compound	symmetry	system	experiment	theory	remark	result
monoclinic Al7SnSe6S2	Cm	two solute atoms far from each other	-	r2SCAN+rVV10	-	computed widest gap in the density of states around E_F 1.033 eV; computed ε(lowest unoccupied) − ε(highest occupied) 0.000 eV
Ba2RuTaO6	P4/mmm	-	-	DFT-PBEsol	-	unit-cell edge length a 4.043 angstrom; unit cell dimension c 8.027 angstrom; mass per unit volume 8.260 g cm⁻³; average nearest-neighbour interatomic distance 2.145 angstrom; average distance from Ta to its 6 nearest neighbors 2.001 angstrom
tetragonal CaCr2O4	I4_1/amd	-	-	DFT-PBEsol	-	unit-cell edge length a 6.114 angstrom; unit cell dimension c 8.646 angstrom
cerussite (PbCO3)	Pnma	(0 1 0) face, slab thickness = 10.3 Å	-	DFT-PBE	doubtful: it includes the strain energy of another functional's geometry	surface energy γ 0.32 J m-2
monoclinic W3S3TeSe2	Cm	-	-	PET-OMAD-S+D3(BJ) (machine-learned potential)	-	volume 18.3 Å3/atom
natisite-type Li2TiSiO5	-	-	a = 6.438, c = 4.4 Å (X-ray powder diffraction)	DFT-PBEsol	-	unit-cell edge length a 6.434 angstrom; unit cell dimension c 4.388 angstrom
LiInAsCl	R3m	(11-20) surface, 8.4 Å film	-	PBE+D4	-	electron affinity 3.56 eV
Pb3SiC2	-	isolated sheet	-	DFT (LDA)	doubtful	work function Φ 5.03 eV
In2AlAs2Sb	P3m1	(11-20) surface, 4.3 Å film	-	DFT-PBEsol	-	electron affinity 3.67 eV
Pt2Mo-type VNi2	Immm	(0 0 1) face, slab thickness = 15.0 Å	-	PET-OMat-S (machine-learned potential)	-	surface energy γ 2.52 J m-2
monoclinic Ti2Ni2GeSi	P2_1/m	(0 1 0) face, slab thickness = 7.3 Å	-	r2SCAN+rVV10	doubtful: it includes the strain energy of another functional's geometry	surface energy γ 2.78 J m-2
K2PtS2	Immm	(010) surface, 13.7 Å film	-	LAK	-	electron affinity 3.24 eV
orthorhombic MgGaAlO4	Imma	neutral Al-on-Mg antisite (Al_Mg), relative to the pure elements, supercell of 28 atoms	-	DFT-PBEsol	-	defect formation enthalpy ΔH_f 1.89 eV
PdSe2	Pa-3	(001) surface, 6.3 Å film	-	DFT-r2SCAN	-	ionization potential (IP) 5.29 eV
orthorhombic MnFe2Co2	Immm	(0 0 1) face, slab thickness = 6.1 Å	-	MEAM (force field)	-	surface energy γ 2.26 J m-2
GaAl3P4	P1	neutral Ga-on-P antisite (site 2 of 4), 32-atom cell	-	HSE06@PBE	-	computed widest gap in the density of states around E_F 0.632 eV; computed ε(lowest unoccupied) − ε(highest occupied) 0.569 eV; net spin magnetization integrated over the cell 1.991 μ_B; max. atomic spin moment m_s 0.249 μ_B